{"compound": "AlTiS3", "space_group": "Pnma", "method": "SOGGA", "calculated band gap [eV]": 0.00}
{"compound": "GaAl3Pd2Sc3", "space_group": "P-6", "method": "DFT-HSE06", "calculated band gap [eV]": 0.00}
{"compound": "MnKRbF6", "space_group": "F-43m", "system": "parallel spins", "method": "GW (G₀W₀@r²SCAN)", "calculated band gap [eV]": 7.53}
{"compound": "ordered In2.5Al0.5As0.5P3.5", "space_group": "R3m", "method": "DFT-r2SCAN", "calculated band gap [eV]": 0.00}
{"compound": "Sc2Se3", "space_group": "Immm", "system": "on the lattice of Ag2Se3", "method": "DFT-PBEsol", "calculated band gap [eV]": 0.00, "expt.": "unstrained Sc2Se3 (Fddd): band gap = 2.13 eV"}
{"compound": "CoMnTi4", "space_group": "Cmmm", "method": "DFT-r2SCAN", "calculated band gap [eV]": 0.00}
{"compound": "Ni2GeSi", "space_group": "P21/m", "system": "-1% biaxial strain in the (001) plane", "method": "LAK", "calculated band gap [eV]": 0.00}
{"compound": "Ga2TeSe4", "space_group": "C2/m", "method": "SCAN", "calculated band gap [eV]": 1.27}
{"compound": "ordered Mg0.25Zn0.75S0.5Te0.25Se0.25", "space_group": "Pm", "method": "SCAN+rVV10", "calculated band gap [eV]": 1.54}
{"compound": "BiInK2I6", "space_group": "R3", "method": "DFT (LDA)", "calculated band gap [eV]": 1.37}
{"compound": "Sn4Ag3Ni5Zr4", "space_group": "P-43m", "system": "lattice fixed to that of Zr4Ag3Pd5Sn4", "method": "DFT-PBEsol", "calculated band gap [eV]": 0.00}
{"compound": "Sc2SiO5", "space_group": "Pnma", "method": "DFT (LDA)", "calculated band gap [eV]": 4.13}
{"compound": "SiGe2", "space_group": "P6222", "method": "DFT-PBEsol", "calculated band gap [eV]": 0.00}
{"compound": "Nb2MgO6", "space_group": "P-31m", "system": "lattice fixed to that of MgV2O6", "method": "DFT-PBEsol", "calculated band gap [eV]": 3.07, "expt.": "unstrained Nb2MgO6 (Pbcn): optical gap = 4.2 eV (single crystal, 15 K, optical absorption edge)"}
{"compound": "MgGe2", "space_group": "R-3m", "method": "MS-B86bl", "calculated band gap [eV]": 0.00}
{"compound": "NiPdSi", "space_group": "P4/nmm", "system": "lattice fixed to that of PdNiGe", "method": "DFT-PBEsol", "calculated band gap [eV]": 0.00}